First-principles data

GaAl$_2$PSb$_2$ in Cm, neutral Sb on the P site (SbP), supercell of 30 atoms by HISS+SOC (remark: doubtful: the k-points may have missed a band edge, or a crossing of bands) → calculated largest gap near E$_F$ 1.631 eV, calculated highest occupied to lowest unoccupied eigenvalue gap 1.631 eV
BaSr2CrF8 in P-1, neutral Sr vacancy, 36-atom cell by HISS → calculated largest gap near E$_F$ 5.330 eV, calculated highest occupied to lowest unoccupied eigenvalue gap 5.330 eV, total magnetic moment per cell 10 μ_B, maximum local spin moment 3.295 μ_B
Zr$_6$CI$_{12}$ in R-3 by HSE06 → calculated largest gap near E$_F$ 1.258 eV, calculated highest occupied to lowest unoccupied eigenvalue gap 0.725 eV
Er2Sn2O7 in Fd-3m, N substituting for O (next to 4 Er), 1 in 28 by HSE06 → calculated largest gap near E$_F$ 3.294 eV, calculated highest occupied to lowest unoccupied eigenvalue gap 0.000 eV, total magnetic moment per cell 25 μ_B, maximum local spin moment 2.971 μ_B
NpAl3 in Pm-3m, neutral Np-on-Al antisite, 32-atom cell by HSE06 (remark: doubtful) → calculated largest gap near E$_F$ 0.399 eV, calculated highest occupied to lowest unoccupied eigenvalue gap 0.399 eV, total magnetic moment per cell 0.000 μ_B, maximum local spin moment 4.220 μ_B
Cs$_2$ZrSe$_3$ in Cmcm, neutral Se vacancy (VSe) (6-fold site), supercell of 24 atoms by HISS+SOC → calculated largest gap near E$_F$ 2.308 eV, calculated highest occupied to lowest unoccupied eigenvalue gap 0.909 eV
Al$_2$MoO$_6$ in P4$_2$/mnm, Ta atom occupying a Mo lattice site (TaMo), 1 in every 4 substituted by PBEsol → calculated largest gap near E$_F$ 0.984 eV, calculated highest occupied to lowest unoccupied eigenvalue gap 0.000 eV
In$_3$GaSeS$_3$ in Pm by optPBE-vdW → calculated largest gap near E$_F$ 1.464 eV, calculated highest occupied to lowest unoccupied eigenvalue gap 1.464 eV
FrRb$_3$Se$_2$ in P-4m2, neutral Rb vacancy (VRb) (site 1 of 3), supercell of 24 atoms by HSE06 → calculated largest gap near E$_F$ 2.158 eV, total magnetic moment per cell 1 μ_B, maximum local spin moment 0.113 μ_B
In$_2$Ga$_2$PAs$_3$ in Pm, neutral F at an interstitial site ($\mathrm{F_{i}}$), supercell of 32 atoms by r2SCAN → calculated largest gap near E$_F$ 0.574 eV, calculated highest occupied to lowest unoccupied eigenvalue gap 0.000 eV
Be$_2$Cd$_2$Zn$_3$S$_7$ in Cm, In atom occupying a Cd lattice site (InCd) (site 2 of 2), 1 in every 6 substituted by optB88-vdW (remark: doubtful: the moment doesn't fit the electron count, so bands are partly filled on this k-mesh) → calculated largest gap near E$_F$ 1.459 eV, calculated highest occupied to lowest unoccupied eigenvalue gap 0.000 eV
CaLaCuSSe$_2$ in Cmcm, Sc atom occupying a Ca lattice site (ScCa), 1 in every 6 substituted by HSE06 → calculated largest gap near E$_F$ 1.560 eV, calculated highest occupied to lowest unoccupied eigenvalue gap 0.000 eV
Mg$_2$Cd$_3$HgS$_6$ in Cm, neutral S vacancy (VS) (next to 2 Cd, 1 Hg and 1 Mg), supercell of 36 atoms by DD-r2SCANH → calculated largest gap near E$_F$ 3.329 eV, calculated highest occupied to lowest unoccupied eigenvalue gap 3.329 eV
SrHfP$_2$O$_8$ in C2/m, neutral interstitial O ($\mathrm{O_{i}}$), supercell of 36 atoms by vdW-DF3-opt1 → calculated largest gap near E$_F$ 4.036 eV, calculated highest occupied to lowest unoccupied eigenvalue gap 4.036 eV
Al5P4As in Cm, neutral As-on-P antisite (site 1 of 4), 50-atom cell by HSE06 → calculated largest gap near E$_F$ 2.151 eV, calculated highest occupied to lowest unoccupied eigenvalue gap 2.151 eV
ZrTiGe$_2$O$_8$ in Cm, neutral Ge vacancy (VGe) (6-fold site), supercell of 36 atoms by DD-r2SCANH (remark: doubtful) → calculated largest gap near E$_F$ 1.639 eV
Hf$_3$ZrS$_7$Se in P3m1, Te atom occupying a S lattice site (TeS) (site 1 of 7), 1 in every 28 substituted by HSE06+D3(BJ) → calculated largest gap near E$_F$ 1.021 eV, calculated highest occupied to lowest unoccupied eigenvalue gap 1.021 eV
scandium niobate in C2/m, Al atom occupying a Sc lattice site (AlSc), 1 in every 6 substituted by DD-r2SCANH → calculated largest gap near E$_F$ 5.912 eV, calculated highest occupied to lowest unoccupied eigenvalue gap 5.912 eV; vs measured: undoped ScNbO4 (monoclinic wolframite-type, P2/c): band gap 4.8 eV (powder, UV-vis diffuse reflectance)
RbKAuSb in Amm2, Zn atom occupying an Au lattice site (ZnAu), 1 in every 8 substituted by BLYP → calculated largest gap near E$_F$ 0.751 eV, calculated highest occupied to lowest unoccupied eigenvalue gap 0.000 eV
γ-lead tetragermanate by SCAN → calculated largest gap near E$_F$ 4.184 eV, calculated highest occupied to lowest unoccupied eigenvalue gap 4.184 eV
indium niobate in Pnc2 by HSE06 → calculated largest gap near E$_F$ 4.898 eV, calculated highest occupied to lowest unoccupied eigenvalue gap 4.898 eV
2H-MoTe2 in P63/mmc by HSE06 → calculated largest gap near E$_F$ 1.119 eV, calculated highest occupied to lowest unoccupied eigenvalue gap 1.119 eV; vs measured: band gap 1.0 eV (indirect, bulk)
PZT 50/50 in R3m by TASK → calculated largest gap near E$_F$ 3.622 eV, calculated highest occupied to lowest unoccupied eigenvalue gap 3.622 eV
In$_3$Ga$_2$Al$_2$P$_7$ in R3m, neutral Ga vacancy (VGa) (site 1 of 2), supercell of 42 atoms by HSE06 → calculated largest gap near E$_F$ 0.650 eV, calculated highest occupied to lowest unoccupied eigenvalue gap 0.000 eV